{"formula": "Ca4La2AlInO2", "sg": "I4/mmm, No. 139", "xc": "LDA", "remark": "doubtful: the cell and its end members may not have kept one structure", "formation energy referenced to the P4/mmm phases of Ca2LaAlO and Ca2LaInO [meV per atom]": 0.475}
{"formula": "Ca4Co4BCSi2", "sg": "C2/m, No. 12", "xc": "LDA", "remark": "doubtful: it includes the strain energy of another functional's geometry", "E_f [eV per atom]": -0.4}
{"formula": "ZrCuIn5", "sg": "P4/mmm", "xc": "PET-MAD-S 1.6 (machine-learned potential)", "bulk modulus K [GPa]": 69}
{"formula": "γ-silicon nitride", "case": "+4.5% uniaxial strain along [111]", "xc": "PET-OMat-S (machine-learned potential)", "direction-averaged lattice contribution to the thermal conductivity at 300 K [W/m-K]": 60.45, "κL perpendicular to c at 300 K [W/m-K]": 63.70, "phonon thermal conductivity along the c-axis at 300 K [W/m-K]": 53.93, "isotropic average of the lattice thermal conductivity tensor at 300 K in the absence of isotopic disorder [W/m-K]": 61.53, "observed": "unstrained Si3N4 (P63/m): thermal conductivity 69 W/(m K) (in the basal plane, 300 K); unstrained Si3N4 (phase not stated): thermal conductivity 30 W/(m K) (dense ceramic); unstrained Si3N4 (β, P63/m): thermal conductivity 180 W/(m K) (along c, from thermal diffusivity)"}
{"formula": "SrCa2Ga", "sg": "P4mm", "xc": "PET-OMAD-S (machine-learned potential)", "bulk modulus K [GPa]": 21}
{"formula": "Na2YAgI5Br", "sg": "P1, No. 1", "xc": "revM06", "computed Eg (direct) [eV]": 5.828}
{"formula": "Sr2FeAgO6", "sg": "R-3", "xc": "MS-PBEl", "cell volume per atom [Å^3/atom]": 13}
{"formula": "Ga3Al2BAs6", "sg": "P3m1", "case": "+1.6% biaxial strain in the (0001) plane", "xc": "HSE06", "ε⊥ (normal to the (0001) plane) [%]": -0.676}
{"formula": "intermetallic V2MoAu", "sg": "P4/mmm, No. 123", "xc": "HSE06", "lowest Γ-point phonon frequency excluding acoustic modes (imaginary reported as negative) [cm⁻¹]": 119.2}
{"formula": "MgSnN2 (magnesium tin nitride)", "sg": "I-42d, No. 122", "case": "-1% uniaxial strain along [100]", "xc": "PBEsol", "cell volume per atom [Å^3/atom]": 14}
{"formula": "intermetallic Ca2PdAu", "sg": "Immm, No. 71", "xc": "HSE06", "density of states N(E) averaged over approximately EF ± 0.4 eV [states/eV per atom]": 0.361}
{"formula": "GeSi6C", "sg": "P3m1", "case": "+1.5% biaxial strain in the (0001) plane", "xc": "LDA", "density of states N(E) averaged over approximately EF ± 0.2 eV [states/eV per atom]": 0.087, "E(ε) − E(0) [meV per atom]": 5.293, "average of the two in-plane principal stresses (tension taken as positive) [GPa]": 3.232}
{"formula": "V2MoZn", "sg": "Immm", "xc": "vdW-DF-cx", "density of states N(E) averaged over approximately EF ± 0.4 eV [states/eV per atom]": 0.926}
{"formula": "CdMgZn3S2Te3", "sg": "Cm, No. 8", "xc": "SOGGA", "formation energy referenced to the Cm phases of CdZn4S2Te3 and CdMg4S2Te3 [meV per atom]": -25.72}
{"formula": "La3CuGe3 (lanthanum copper germanide)", "sg": "Imm2, No. 44", "case": "-3% biaxial strain in the (001) plane", "xc": "PBEsol", "density of states N(E) averaged over approximately EF ± 0.2 eV [states/eV per atom]": 0.766, "E(ε) − E(0) [meV per atom]": 19.38, "average of the two in-plane principal stresses (tension taken as positive) [GPa]": -4.536}
{"formula": "Ca3S2BrCl", "sg": "Cm", "xc": "PBEsol", "low-frequency dielectric constant": 8}